First-principles data

Na2BeB2O5 [C2] was studied in r²SCAN, where its theoretical minimum vertical gap between the valence and conduction bands equals 4.32 eV.

Al2S3 [Cc] was studied in r²SCAN, where its volume per atom equals 21.3 Å3/atom.

Within self-consistent phonons (a learned potential corrected by r2SCAN, on DFT's structure as the potential relaxed it when warm), MgZrF6 [Fm-3m] (temperature: 300) is found to have a static ω_min in the supercell (SCPH, r2SCAN-corrected ML potential, T = 300 K) of 23 cm^-1, a static frequency of the softest cell-doubling mode at 300 K (SCPH, r2SCAN-corrected potential) of 26 cm^-1, a static frequency of the lowest Γ-point optical phonon at 300 K from SCPH with an r2SCAN-corrected potential of 23 cm^-1, an anharmonicity measure σ at 300 K from SCPH with an r2SCAN-corrected potential of 0.27, a mean atomic volume at 300 K by SCPH with an r²SCAN-corrected machine-learned force field of 15.86 Å3/atom and a vibrational contribution to the free energy at 300 K by SCPH with an interatomic potential corrected to the r2SCAN level of 15.2 meV per atom.

Zr3In [Pm-3m] was studied in r²SCAN, where its √⟨v_F²⟩ equals 4.28 10⁵ m/s.

Zn2GeSe2S2 [Fmm2] was studied in r²SCAN, where its density equals 4.42 g/cm3, its energy relative to the most stable decomposition products equals 32 meV per atom and its cohesive energy (E_coh) equals 3.21 eV atom⁻¹.

PbAl6Si4 [R-3c] was studied in r2SCAN, from the optical spectrum, where its free-carrier plasma frequency ω_p equals 4.97 eV.

Mg4Sb2O9 [P-3c1] was studied in r²SCAN, where its conduction-band density of states effective mass equals 0.38 m0, its lightest principal electron mass equals 0.39 m0, its maximum directional electron effective mass equals 0.39 m0, its energy separation to the next conduction band at the CBM equals 1.07 eV, its m*_DOS,h equals 9.57 m0 and its minimum eigenvalue of the hole effective-mass tensor equals 1.84 m0.

CaRhGeSi [Cmcm] was studied in r²SCAN, where its magnetization M equals 0.00 μ_B/atom.

Within r²SCAN, Ir4RbP3 [P4/mmm] is found to have a density of 10.66 g/cm3, an energy relative to the most stable decomposition products of 76 meV per atom, a cohesive energy (E_coh) of 5.50 eV atom⁻¹ and a total density of states (TDOS) at E_F of 0.49 per eV per atom.

In12PdY4 [Im-3m] was studied in r²SCAN, where its heat of formation equals -0.53 eV atom⁻¹.

Within r2SCAN+rVV10, 2H-MoSeS [P6_3mc] is found to have a heat of formation of -0.87 eV atom⁻¹.

Within r²SCAN, Rh2H3 [P-3m1] is found to have a density of 9.50 g/cm3, an energy relative to the most stable decomposition products of 80 meV per atom, a cohesive energy (E_coh) of 3.52 eV atom⁻¹ and a total density of states (TDOS) at E_F of 0.58 per eV per atom.

When NaBiTi2O6 (alloy, R3c) is measured, the band gap is 3.26 eV (diffuse reflectance). NaBiTi2O6 [P4mm] was studied in r²SCAN, where its theoretical minimum vertical gap between the valence and conduction bands equals 2.94 eV.

L10 CdPd was studied in r²SCAN, where its planar-surface α_s equals 32 %, its localized surface plasmon resonance quality factor −ε_1/ε_2 at 633 nm equals 0.63, its reflectance at 633 nm equals 61 %, its visible light transmission (VLT) at 10 nm film thickness equals 39 %, its polarization contrast in reflectance at 633 nm equals 18 points and its ω_p,mid/ω_p,max (principal values) equals 0.73.

Within r2SCAN, of the electrons alone, BiTlTe2 [R-3m] is found to have a linear birefringence of 0.279 and an index of refraction of 4.804.

AuMnCsTe2 [Cmme] was studied in HSE06, where its theoretical electronic band gap equals 2.51 eV.

Within r2SCAN+U, Li6V9O24P4 [P-3m1] (remark: the magnetic order is undecided) is found to have a magnetization M of 0.16 μ_B/atom.

Within r2SCAN+U, LiNiO2 [C2/m] is found to have a magnetization M of 0.00 μ_B/atom.

Ag3Mg14Ca2 [R-3m] (wavelength: 350, thickness: 10) was studied in PBEsol, for the best-conducting or the mean polarisation, where its energy of the lowest-lying plasmon mode for the most conducting or the mean polarization equals 10.01 eV.

Within r2SCAN+rVV10, BeP2O6 [Cc] is found to have a density of 2.10 g/cm3 and a cohesive energy (E_coh) of 5.62 eV atom⁻¹.

Zr2AsTe2 [R-3m] was studied in vdW-DF-cx, where its magnetization M equals 0.00 μ_B/atom.

Na3YBi2 [P-3m1] was studied in r2SCAN+rVV10, where its magnetization M equals 0.00 μ_B/atom.

Within at 0 K, r2SCAN+rVV10, NaAsSe2 [Cc] is found to have a largest clamped electro-optic coefficient of 20.21 pm/V, a maximum clamped electro-optic figure of merit n³r of 454.9 pm/V and a constant-strain n³r normalised by the permittivity along the field for the most favourable direction of 39.14 pm/V.

Al2Ag5Cu [P4/mmm] was studied in r2SCAN+rVV10, where its volume per atom equals 15.7 Å3/atom.

Within GGA-PBEsol, Sc2PtN2 [I4/mmm] is found to have an intrinsic resistivity at 300 K of 10.0 μΩ-cm.

In experiments on SnHgBaS4 (Ama2), the band gap is 2.77 eV (powder). Within r2SCAN+rVV10, SnHgBaS4 [Ama2] is found to have a theoretical minimum vertical gap between the valence and conduction bands of 2.31 eV.

LaAgI4O12 [Cc] was studied in r²SCAN, where its ε_inf equals 3.93.

Within r2SCAN+rVV10, PtMg2Li2 [R-3m] is found to have a hyperbolic bandwidth of 0.00 eV, a C* (CIE L*C*h) of 14, a L* value of 89, a CIELAB a* of -3, a CIELAB b* of 13 and a lowest plasma energy E_p over electric-field directions of 4.03 eV.

Experiment gives CuSc (Pm-3m) a superconducting temperature of 0.47 K (CsCl type). Within anisotropic Eliashberg theory in PBEsol, B2 CuSc is found to have a T_c (aniso. Eliashberg) of 0.5 K.

Within r²SCAN, Li3PS4 [I-43m] is found to have a volume per atom of 17.9 Å3/atom.

HfMnN2 [I4_1/amd] was studied in r²SCAN, where its volume per atom equals 11.3 Å3/atom.

alpha-Li3BN2 was studied in HSE06, of the electrons alone, at long wavelengths, where its linear birefringence equals 0.063 and its index of refraction equals 1.893.